Calculated properties

## MgCd<sub>2</sub>S<sub>2</sub>Se [Imm2, no. 44], under an applied pressure of 2 GPa
PET-MAD-S 1.6+D3(BJ) (machine-learned potential) results
remark: without LO-TO splitting
ω<sub>max</sub>(Γ): 367 cm-1

## YAu<sub>4</sub>Sn [P6/mmm, no. 191]
optB88-vdW results
density of states N(E) averaged over approximately E<sub>F</sub> ± 0.2 eV: 0.442 states/eV per atom

## Ca<sub>2</sub>Ta<sub>2</sub>O<sub>7</sub> (calcium pyrotantalate) [C2/m, no. 12]
SevenNet-0 (machine-learned potential) results
V/N: 16.6 Å^3/atom
experiment: Ca2Ta2O7 (Fd-3m): volume 12.67 Å³/atom (diffraction)

## MgY2ScN [P4/mmm]
vdW-DF2 results
heat of formation: -0.80 eV atom⁻¹

## ordered Cd<sub>0.25</sub>Zn<sub>0.75</sub>S [P-4m2, no. 115], lattice fixed to that of CdZn<sub>3</sub>Se<sub>4</sub>
HSE results
calculated lowest direct bandgap: 2.340 eV
experiment: Cd0.25Zn0.75S (alloy, P63mc): band gap 3.2 eV (film, optical absorption)

## Mg<sub>5</sub>ScPd<sub>3</sub>Zn<sub>3</sub> [Imm2, no. 44]
r2SCAN+SOC results
remark: doubtful: it includes the strain energy of another functional's geometry
heat of formation: -0.45 eV atom⁻¹

## CaSb<sub>2</sub>SnO<sub>6</sub> [R3, no. 146]
GGA-PBEsol results
V/N: 15.7 Å^3/atom

## ordered WNbGe<sub>0.5</sub>Si<sub>3.5</sub> [P4mm, no. 99]
LDA results
V/N: 14.0 Å^3/atom

## ordered Zr<sub>0.5</sub>Hf<sub>1.5</sub>AlC [P3m1, no. 156], lattice fixed to that of ZrNb<sub>3</sub>Al<sub>2</sub>C<sub>2</sub>
HISS results
calculated band gap: 0.00 eV

## Sr<sub>2</sub>AlO<sub>4</sub> [I4/mmm, no. 139]
rMS-RPBEl results
calculated band gap: 0.00 eV

## AuInSn [P6<sub>3</sub>mc, no. 186]
LDA results
V/N: 23.1 Å^3/atom

## InAl<sub>3</sub>N<sub>3</sub>As [R3m, no. 160], under biaxial strain of +1.5% in the (0001) plane
MACE-MPA-0 (machine-learned potential) results
elastic strain energy: 4.334 meV/atom
average in-plane normal stress (+ tensile, − compressive): 3.161 GPa